Calculated properties

crystal, space group, case, method, result, experiment
CeMgZr3N6, R3m, -, r2SCAN, volume per atom 14.3 A^3/atom, -
K3AgSn2O6, P21, -, r2SCAN, D_calc 4.49 g/cm3; formation energy ΔE_cp relative to the most competing phases 82 meV atom⁻¹; cohesive energy 3.94 eV per atom, -
BaYPt4, R-3m, -, r2SCAN, E_surf for the lowest-energy termination of the most easily formed face 0.65 J/m^2; electron work function for the energetically most favorable surface orientation and termination 1.87 eV, -
Rb6Cu3MnTa2Se4S8, Fddd, -, r2SCAN, formation energy ΔE_cp relative to the most competing phases 84 meV atom⁻¹; cohesive energy 3.95 eV per atom; DOS at the Fermi level 0.14 per eV per atom, -
Th7Co4Ge2Si7, Pm, -, r2SCAN, D_calc 8.90 g/cm3; formation energy ΔE_cp relative to the most competing phases 58 meV atom⁻¹; cohesive energy 5.77 eV per atom; DOS at the Fermi level 0.55 per eV per atom, -
Co3Pt, P2/m, -, r2SCAN, maximum local magnetic moment 2.13 μB; saturation magnetisation μ_0M_s 1.49 T; Fermi-level spin polarization magnitude 71 %; magnetic energy difference ΔE = E_other − E_FM (lowest-energy other order) 27.3 meV per magnetic atom, "Co3Pt (hexagonal, P63/mmc): saturation magnetisation = 1.382 T"
(10-13) ScMo3N6 surface, P6322, -, r2SCAN, γ_surf 0.96 J/m^2, -
PdTi4Te8, P-3m1, -, r2SCAN, magnetization M 0.24 μB per atom, -
Ta2W2Co2PbSn, Cmcm, -, r2SCAN, D_calc 12.95 g/cm3; cohesive energy 5.94 eV per atom; DOS at the Fermi level 0.372 per eV per atom, -
Ga2BAs3, P42/mnm, interstitial H, "the study of a defect (r2SCAN, against HSE06's band edges)", mid-gap defect formation energy in the most favourable chemical-potential limit 1.45 eV, -
LiPr2SbO6, P21/c, -, r2SCAN, volume per atom 12.7 A^3/atom, -
Cu11Au7Si2, C2/m, -, r2SCAN, bulk elastic modulus 158 GPa, -
AlN, Pbam, -, r2SCAN, D_calc 3.22 g/cm3; formation energy ΔE_cp relative to the most competing phases 27 meV atom⁻¹; cohesive energy 5.79 eV per atom, "AlN (P63mc): density = 3.25 g/cm³ (ceramic), cohesive energy = 263.6 kcal/mol"
Cd6Si2As5Cl5, C2, -, r2SCAN, formation energy from the elements -0.67 eV per atom, -
K3ScAs2, Ibam, (010) surface, r2SCAN, γ_surf 0.23 J/m^2, -
B6Sb, R-3m, -, r2SCAN, bulk elastic modulus 167 GPa, -
LiBaP, P4/nmm, -, HSE06, volume per atom 24.5 A^3/atom, -
Ni2TiSb, Fm-3m, -, r2SCAN, volume per atom 14.0 A^3/atom, -
CuNbO3, R3c, -, r2SCAN+U, D_calc 6.08 g/cm3; formation energy ΔE_cp relative to the most competing phases 53 meV atom⁻¹, -
Ni2SbTe2, P63/mmc, -, r2SCAN+rVV10, volume per atom 20.9 A^3/atom, volume = 20.63 Å³/atom (diffraction)
(107) NbW2B surface, Pmmn, -, r2SCAN, vacuum work function 4.69 eV, -
Sc2CuSi, I41md, -, r2SCAN+rVV10, magnetization M 0.00 μB per atom, -
(01-18) Na3Cu(NO3)4 surface, R-3, -, r2SCAN+U+rVV10, γ_surf 0.29 J/m^2, -
Ga2BAs3O12, P63/m, -, r2SCAN, volume per atom 12.1 A^3/atom, -